At the r2SCAN+SOC level, V4Ta2C3N3 (P3m1) shows a volume per atom of 9.5 Å³ per atom. Experiment gives PtCo (P4/mmm) a volume of 13.34 Å³/atom (diffraction). At the MEAM (force field) level, L10 PtCo (P4/mmm) shows a volume per atom of 13.5 Å³ per atom. According to r²SCAN, Al6PAs3Sb2 (P-4m2) has a volume per atom of 24.5 Å³ per atom. At the MACE-MPA-0 (machine-learned potential) level, AgIrHf2 (P4/mmm) shows a volume per atom of 18.5 Å³ per atom. At the HSE level, InAl2AsBi2 (P3m1) shows a volume per atom of 30.7 Å³ per atom. According to GGA-PBEsol, Ca2Sn3O8 (C2/m) (-1% uniaxial strain along [010]) has a volume per atom of 13.8 Å³ per atom. At the r²SCAN level, Ga2Al4Sb5As (R3) shows a volume per atom of 28.0 Å³ per atom. Measurements on CN6O (Pnma) at ambient pressure find a volume of 13.58 Å³/atom (150 K, diffraction). At the MACE-MPA-0+D3(BJ) (machine-learned potential) level, CN6O (Pnma) (at 8 GPa) shows a volume per atom of 10.5 Å³ per atom. At the LDA level, GaAlMn2LaC (P4mm) shows a volume per atom of 14.2 Å³ per atom. According to PET-OMat-S (machine-learned potential), Ta2Ru3 (Fmmm) has a volume per atom of 15.9 Å³ per atom. At the GGA-PBEsol level, Ga4SiO8 (C2/m) shows a volume per atom of 10.5 Å³ per atom. At the r²SCAN level, ZnTeO4 (P2/c) (+1.2% biaxial strain in the (010) plane) shows a volume per atom of 11.3 Å³ per atom. At the BEEF-vdW level, PtTiS2Se2 (P-3m1) (remark: doubtful: it relaxed to a cell whose proportions differ from the given one's by over 8%) shows a volume per atom of 22.9 Å³ per atom. At the GGA-PBEsol level, Ba3In4O9 (R32) shows a volume per atom of 15.3 Å³ per atom. According to PET-OMat-S (machine-learned potential), In2AgNiCu (Cm) has a volume per atom of 18.1 Å³ per atom. At the GGA-PBEsol level, Al3Pt4Ge (Pm) shows a volume per atom of 15.7 Å³ per atom. At the GGA-PBEsol level, In2BiPO8 (Immm) shows a volume per atom of 11.7 Å³ per atom. At the HSE level, KSbO2 (C2/c) shows a volume per atom of 19.5 Å³ per atom. According to CHGNet 0.3.0 (machine-learned potential), Rh2SrAs2 (I4/mmm) has a volume per atom of 20.2 Å³ per atom. According to r²SCAN, GaAl4N2P3 (I-4m2) (+1.6% biaxial strain in the (001) plane) has a volume per atom of 15.9 Å³ per atom. At the GGA-PBEsol level, Sr2AlNbO6 (Fm-3m) (+1.5% uniaxial strain along [111]) shows a volume per atom of 11.8 Å³ per atom. According to HSE, MoBiN3 (Cmcm) has a volume per atom of 14.5 Å³ per atom. According to HSE, YAgSe2 (C2/m) has a volume per atom of 26.4 Å³ per atom. At the LDA level, Cu4RuNb (F-43m) shows a volume per atom of 12.1 Å³ per atom. At the optB86b-vdW level, In2Se (P-3m1) shows a volume per atom of 27.7 Å³ per atom. At the GGA-PBEsol level, Cs2SrCdBi2 (P-4m2) shows a volume per atom of 41.8 Å³ per atom. At the HSEsol level, PtCsH2 (Cmcm) shows a volume per atom of 21.9 Å³ per atom. At the HSE level, Ga2In3MgO8 (Imm2) shows a volume per atom of 12.3 Å³ per atom. At the optPBE-vdW level, SnInO3 (P-31m) shows a volume per atom of 17.8 Å³ per atom. According to HISS, InNaO2 (I-42d) (remark: doubtful: it relaxed to a cell whose proportions differ from the given one's by over 8%) has a volume per atom of 15.7 Å³ per atom. At the MACE-MPA-0+D3(BJ) (machine-learned potential) level, BaSr2Ti3O9 (P4/mmm) shows a volume per atom of 12.3 Å³ per atom. According to r²SCAN, Ni2Zr2Si (Immm) has a volume per atom of 15.4 Å³ per atom.